Calculated properties

Q: What does PBEsol give for Cr$_2$Ir$_3$Pt$_3$ (space group Fmmm)?
A: The volume is 13.9 Å³/atom.

Q: What does HSE06 give for Ba$_2$MnP$_2$O$_8$ (space group C2/m) (+0.8% biaxial strain in the (001) plane)?
A: The volume is 16.7 Å³/atom.
Measurements on unstrained Ba2MnP2O8 (P21/c) find a volume of 14.89 Å³/atom (diffraction).

Q: What does PBEsol give for MnCo$_2$Ga$_3$ (space group P4/mmm) (at 12 GPa)?
A: The net magnetic moment μ is 0.37 μ_B/atom.

Q: What does PBEsol give for Hg$_2$SnS$_2$Te (space group I4/mmm)?
A: The formation energy per atom is -0.10 eV/atom.

Q: What does PBEsol give for CaAg$_2$Sn$_2$ (space group I4/mmm)?
A: The D(E) averaged from about 0.2 eV below to about 0.2 eV above E$_F$ is 0.358 states/eV per atom.

Task: estimate the PET-OMat-S (machine-learned potential) result for Pt$_3$Ni$_5$ (space group R$\bar{3}$m) (at 2.5 GPa).
Answer: volume 12.8 Å³/atom

Task: estimate the AM05 result for Ti$_2$Co$_2$Pd$_2$GaAl (space group P$\bar{4}$m2) (on the lattice of Mn2Co2Pd2GaAl).
Answer: computed bandgap 0.00 eV

Q: What does vdW-DF-C09 give for Sn2ZnO3 (space group P21/m) (remark: doubtful)?
A: The electron effective mass is 0.86 m_e.

Q: What does N12 give for ZnInPSe (space group R3m)?
A: The electron effective mass is 0.09 m_e.

Task: estimate the OFR2 result for Ag$_8$Ga (space group I4/mmm) (remark: doubtful: it includes the strain energy of another functional's geometry).
Answer: formation energy per atom 0.00 eV/atom

Task: estimate the PBEsol result for FePt2Ni (space group P4/mmm) (-0.75% biaxial strain in the (001) plane).
Answer: volume 13.1 Å³/atom

Q: What does HSE06 give for LiSbS$_2$ (space group Pnma) (at 3 GPa)?
A: The computed E$_g$ (direct) is 2.448 eV and the median optical transition energy is 5.282 eV.